According to r²SCAN+rVV10, Ce$_{4}$C$_{2}$IBr$_{4}$ (C2/m) has a density of states at the Fermi energy of 0.15 per eV per atom.

According to r2SCAN meta-GGA, Nb2Pd9Bi (P4/mmm) has an absorptive part of the interband relative permittivity at 3 eV of 24 and an absorptive part of the interband relative permittivity at 5 eV of 7.4.

At the r2SCAN meta-GGA level, Rb$_{2}$AlHF$_{4}$ (P4/mmm) shows a formation energy of -2.86 eV atom⁻¹.

At the r2SCAN meta-GGA level, ordered SrZn$_{2}$Ga$_{0.5}$Al$_{1.5}$ (P-4m2) shows a principal EFG component V$_{zz}$ at the Sr site of 2.29 ×10²¹ V/m², an EFG asymmetry parameter η at the Sr site of 0.30, a modulus of the strontium nuclear quadrupole coupling e²Qq/h of 16.9 MHz, a highest Sr NQR frequency of 2.80 MHz, a principal EFG component V$_{zz}$ at the Ga site of -3.60 ×10²¹ V/m² and an EFG asymmetry parameter η at the Ga site of 0.00.

According to r2SCAN meta-GGA, CaAg$_{4}$P$_{2}$ (Cmmm) has a bulk elastic modulus of 86 GPa.

According to r2SCAN meta-GGA, Hf$_{2}$ZrGe (Cmcm) has a density of states at the Fermi energy of 0.69 per eV per atom.

At the r2SCAN meta-GGA level, the 193Ir Mössbauer spectrum of NiRh3Ir12 (P4/mmm) shows a site-averaged isomer shift δ$_{IS}$ (rel. to Ir metal) of 0.25 mm/s.

According to r2SCAN meta-GGA, BaOsGa3 (Pm-3m) has a Ba 5d partial density of states at the Fermi level per eV per Ba atom of 0.84, an Os 5d partial density of states at the Fermi level per eV per Os atom of 0.47, a Ga 4s partial density of states at the Fermi level per eV per Ga atom of 0.002 and a Ga 4p partial density of states at the Fermi level per eV per Ga atom of 0.17.

According to r2SCAN meta-GGA, Mg$_{7}$Ag$_{3}$ (C2/m) has an Ag 4d partial density of states at the Fermi level per eV per Ag atom of 0.018.

At the r2SCAN meta-GGA level, PuCl$_{3}$ (P6$_{3}$/m) shows a formation energy of -2.46 eV atom⁻¹. Measurements on PuCl3 (P63/m) find a formation enthalpy of -959.8 kJ/mol (solution calorimetry).

At the r2SCAN meta-GGA level, rutile-type ZrO2 (P42/mnm) shows a hole effective mass in the ab plane of 1.9 m0 and a c-axis hole effective mass of 2.1 m0.

At the r2SCAN meta-GGA level, Y$_{2}$ZnGa (P4/mmm) shows a density of states at the Fermi energy of 0.68 per eV per atom.

According to r²SCAN+rVV10 shifted to the HSE06 gap, CaHPO$_{3}$·H$_{2}$O (P2$_{1}$/c) has a n (E ∥ b, λ = 589 nm) of 1.59, a RI at 589 nm (along a) of 1.61 and a refractive index at 589 nm normal to the ab plane of 1.63.

According to r2SCAN meta-GGA, BaAu$_{11}$ (I4$_{1}$/amd) has a DOS(E$_{F}$) (with SOC) of 0.31 per eV per atom.

According to r²SCAN+rVV10, TaNb$_{2}$Te$_{6}$ (C2/m) has a formation energy of -0.50 eV atom⁻¹.

At the r2SCAN meta-GGA level, Ca$_{2}$MgIr$_{3}$Ge$_{4}$ (P-4m2) shows an absorptive part of the interband relative permittivity at 3 eV of 6.7 and an absorptive part of the interband relative permittivity at 5 eV of 6.0.